Calculated properties

Formula; Space group; Functional; Result; expt.
C15 YFe₂; -; r2SCAN+D4; cell volume per atom 16.5 Å3/atom; -
Nb4AlC3; P63/mmc; B3LYP; E_form -0.64 eV/atom; -
KOH (caustic potash); P2₁/c, No. 14; r2SCAN0; "a-axis lattice constant 5.605 Å; unit-cell parameter b 3.947 Å; lattice parameter c 7.805 Å; angle β between lattice vectors a and c 110.86 deg"; a = 5.947 Å (77 K, neutron powder diffraction, on the paper's own axes)
NaSc(SeO₃)₂; Pnma, No. 62; optB88-vdW; E_form -1.89 eV/atom; -